1. monoclinic Ag$_3$Al$_2$GaSe$_6$ (C2, #5): LDA ΔE$_f$ -0.48 eV atom⁻¹
2. tetragonal TaZnGaAl (I-4m2, #119): PBEsol+SOC density of electronic states g(E) within roughly 0.2 eV on either side of the Fermi level 0.332 states/eV per atom, ⟨v$_F$⟩ 5.506 10⁵ m/s
3. tetragonal YScV$_2$O$_8$ (I-4, #82), +1.5% isotropic strain within the (001) plane: MS-PBEl strain energy per atom 3.827 meV per atom, mean biaxial stress (tension positive) 3.836 GPa
4. tetragonal Cd$_4$Cu (I4/mmm, #139): r2SCAN+SOC atomic volume 19.2 Å^3/atom
5. orthorhombic Cu$_2$CdSiS$_2$Se$_2$ (Fmm2, #42), external pressure of 1 GPa: GW (G0W0@r2SCAN) calculated min. direct gap 1.485 eV
6. orthorhombic BaPb$_3$S$_4$ (Cmmm, #65): r2SCAN atomic volume 28.2 Å^3/atom
7. orthorhombic LaSeO (Cmce, #64): MACE-MPA-0 (machine-learned potential) ΔE$_f$ -2.72 eV atom⁻¹
8. rhombohedral Mg$_4$Se$_7$O (R3, #146): HSE06 calculated bandgap 2.10 eV
9. tetragonal BaCuSn$_3$ (I4mm, #107): HSE06 (remark: doubtful) density of electronic states g(E) within roughly 0.4 eV on either side of the Fermi level 0.193 states/eV per atom
10. YRhTe (F-43m): vdW-DF3-opt1 (remark: without LO-TO splitting) highest Γ-point phonon frequency 186 cm-1
11. rhombohedral Al$_7$P$_4$As$_2$Sb (R3m, #160), keeping the Ga$_7$P$_4$As$_2$Sb lattice: PBEsol density of electronic states g(E) within roughly 0.4 eV on either side of the Fermi level 0.046 states/eV per atom
12. orthorhombic TiAl$_3$ (Pmmm, #47): BEEF-vdW (remark: doubtful) ⟨v$_F$⟩ 3.770 10⁵ m/s
13. MgZr3O (Pm-3m): MACE-MPA-0 (machine-learned potential) polycrystalline longitudinal sound velocity 5.915 km s⁻¹, shear sound speed (polycrystalline) 3.252 km s⁻¹, Debye temperature derived from elastic moduli 407.7 K
14. Fe3PtMn2 (Cmmm): MACE-MPA-0 (machine-learned potential) (remark: without LO-TO splitting) highest Γ-point phonon frequency 222 cm-1
15. AlN (Fm-3m), +1.6% uniaxial strain along [111]: HSE06 calculated min. direct gap 6.989 eV; vs observed: AlN (F-43m): smallest direct gap 5.93 eV (film, spectroscopic ellipsometry)
16. L1₂-ordered Pd$_3$Ag, -0.75% isotropic strain within the (001) plane: HSE06 atomic volume 15.5 Å^3/atom